First-principles data

DFT-r2SCAN run on tetragonal Rh₂CoSb, Cu_{Co}, 1 of 8 replaced finished: cell parameter a = 4.043 Å, c-axis length = 7.142 Å, average of the 12 shortest interatomic distances from the doping site = 2.762 Å, relative variation of the volume per atom = 0.168 %
DFT-PBEsol run on MnNi3 (I4/mmm) finished: cell parameter a = 3.500 Å, c-axis length = 14.03 Å, volumetric mass density = 8.923 g/cm3, mean distance to the closest neighbouring atom = 2.470 Å, smallest interatomic separation = 2.468 Å
DFT-r2SCAN run on L10 PdCd finished: cell parameter a = 3.039 Å, c-axis length = 3.685 Å, volumetric mass density = 10.68 g/cm3, mean distance to the closest neighbouring atom = 2.831 Å, smallest interatomic separation = 2.831 Å; vs measured: a = 3.028, c = 3.631 Å (diffraction)
DFT-r2SCAN run on Ca₃Cu₄Ga₄ (I-42m), In_{Ga}, 1 of 12 replaced finished: cell parameter a = 7.526 Å, c-axis length = 7.475 Å, average of the 4 shortest interatomic distances from the doping site = 2.630 Å, relative variation of the volume per atom = 1.400 %
DFT-r2SCAN run on ZrMnFeP₂ (I-4m2), Hf_{Zr}, 1 of 5 replaced finished: cell parameter a = 3.774 Å, c-axis length = 9.002 Å, average of the 16 shortest interatomic distances from the doping site = 2.920 Å, relative variation of the volume per atom = -0.316 %
DFT-PBEsol run on Co₃Ga (Pm-3m) finished: cell parameter a = 3.534 Å, volumetric mass density = 9.274 g/cm3, mean distance to the closest neighbouring atom = 2.499 Å, Co–neighbour distance averaged over the 12 closest atoms = 2.499 Å
DFT-r2SCAN run on Rb₂PoBr₆ (Fm-3m), Sb_{Po}, 1 of 4 replaced finished: cell parameter a = 10.93 Å, average of the 6 shortest interatomic distances from the doping site = 2.688 Å, relative variation of the volume per atom = -1.017 %
DFT-HSE06 run on CaSnTeO₆ (P312) finished: cell parameter a = 5.271 Å, c-axis length = 5.039 Å, volumetric mass density = 5.237 g/cm3, mean distance to the closest neighbouring atom = 1.995 Å, smallest interatomic separation = 1.925 Å